First-principles data

BaCaO₆Sn₂ (P4/mmm) by PBE+U (remark: doubtful) → mh* (harmonic average over directions) 2.132 m_e
MoSSe (P3̄m1) by DFT (LDA) → total-energy difference E − E(ordered P3m1) 1.242 meV per atom
MnSe (R3̄m) by DFT-PBEsol → maximum local spin moment 4.081 Bohr magnetons
LaO₂SV (P4/mmm) by WC (remark: not the ground state) → electronic DOS in a window of about ±0.2 eV centered on the Fermi energy 0.538 states/eV per atom, spin polarization around the Fermi energy 49.61 %, maximum local spin moment 1.320 Bohr magnetons
W4S3Se2Te3 (Pm) by r2SCAN+rVV10 → min. Se–1NN distance 2.506 Å, largest Se–ligand distance in the first coordination shell 2.570 Å
wurtzite OZn by DFT-PBE (remark: doubtful) → average ε∞ 4.973 [lab value: electronic permittivity 3.75 (wurtzite)]
C₃GeSi₂ (Cm) by DFT-PBE → electronic DOS in a window of about ±0.4 eV centered on the Fermi energy 0.185 states/eV per atom
ordered Cd₀.₅Zn₀.₅Cl₂, sheet, biaxial strain ε∥ = +3.6% by DFT (r2SCAN) → calculated energy band gap 4.42 eV
AsBGaP (R3m) by DFT (r2SCAN) → heat of formation -0.06 eV per atom
MoS₂Se₂Sn (P3m1) by SCAN (remark: doubtful: it includes the strain energy of another functional's geometry) → heat of formation -0.34 eV per atom
Li (Fm3̄m), under biaxial strain of +1% in the (111) plane by DFT-PBE → average volume per atom 21.1 A^3/atom [lab value: unstrained Li (Fm-3m): volume 21.35 Å³/atom (diffraction)]
BiSbTe3 (C2) by DFT-PBE → average volume per atom 35.7 A^3/atom